MgMoO4·H2O (P-1): calculated and measured properties

Volume. Calculations give 11.7 Å³/atom with PBEsol, 12.14 Å³/atom with MACE-MPA-0+D3(BJ) (machine-learned potential), 11.77 Å³/atom with r2SCAN, 11.75 Å³/atom with PET-OMAD-S (machine-learned potential), 12.6 Å³/atom with MACE-MPA-0 (machine-learned potential) and 12.23 Å³/atom with PBE. Measurements give 11.79 Å³/atom (diffraction).